{"compound": "Ti3SiC2", "space_group": "P63/mmc", "method": "rVV10", "net moment [μB per atom]": 0.0}
{"compound": "rhombohedral NaInSe2", "space_group": "R-3m, #166", "method": "BLYP", "calculated band gap [eV]": 0.7}
{"compound": "T′-Nd2CuO4", "method": "r2SCAN0", "energy of formation [eV per atom]": -2.9}
{"compound": "SrB6", "space_group": "Pm-3m", "method": "optB88-vdW", "energy of formation [eV per atom]": -0.5, "measured": "formation enthalpy -50.4 kcal/mol (298 K)"}
{"compound": "paraelectric SbSI", "method": "HSE06+D3", "elastic constant C33 [GPa]": 39.7, "elastic constant C44 [GPa]": 31.2, "elastic constant C66 [GPa]": 15.1}
{"compound": "bismuthinite (Bi2S3)", "space_group": "Pnma", "method": "PBEsol", "remark": "without LO-TO splitting", "top optical phonon [cm⁻¹]": 289}
{"compound": "orthorhombic IrSe2", "space_group": "Pnma, #62", "method": "SCAN", "volume [Å³ per atom]": 19, "measured": "volume 19.35 Å³/atom (diffraction)"}
{"compound": "chalcopyrite ZnGeAs2", "space_group": "I-42d, #122", "method": "HSE06+D3", "lattice constant a [Å]": 5.621, "lattice constant c [Å]": 11.054, "measured": "a = 5.67, c = 11.14 Å (chalcopyrite)"}
{"compound": "PdTe2", "space_group": "P-3m1", "method": "MS2", "energy of formation [eV per atom]": -0.4, "measured": "formation enthalpy -75.75 kJ/mol, or -0.2617 eV/atom (298.15 K, solution calorimetry)"}
{"compound": "YGa", "space_group": "Cmcm", "method": "revPBE+D3", "energy of formation [eV per atom]": -0.7, "measured": "formation enthalpy -140 kJ/mol (powder, high-temperature direct synthesis calorimetry)"}
{"compound": "B2 ZrCo", "space_group": "Pm-3m", "method": "PBE", "spin moment of Zr [μB]": 0.08, "spin moment of Co [μB]": 1.03}
{"compound": "trigonal Pt2Al3", "space_group": "P-3m1, #164", "method": "r²SCAN", "energy of formation [eV per atom]": -1.1, "measured": "formation enthalpy -475 kJ/mol (quoted from the de Boer and Pretorius compilations)"}
{"compound": "monoclinic Cs2Hg3I8", "space_group": "Cm, #8", "system": "after r2SCAN+rVV10 structural relaxation", "method": "G0W0 from HSE06", "calculated least direct gap [eV]": 3.49}
{"compound": "cubic TlCl", "space_group": "Pm-3m, #221", "method": "r2SCANh", "calculated least direct gap [eV]": 3.02, "measured": "smallest direct gap 3.41 eV (CsCl structure, 4.2 K, X6+ to X6-)"}
{"compound": "rhombohedral BiFeO3", "method": "PBE", "elastic constant C33 [GPa]": 124, "elastic constant C44 [GPa]": 25.8, "elastic constant C66 [GPa]": 41.9, "measured": "C44 40 GPa (by acoustic pump-probe spectroscopy, on a single crystal)"}
{"compound": "C15 NbCr2", "space_group": "Fd-3m, #227", "method": "rev-vdW-DF2", "spin moment of Nb [μB]": 0.00, "spin moment of Cr [μB]": 0.00}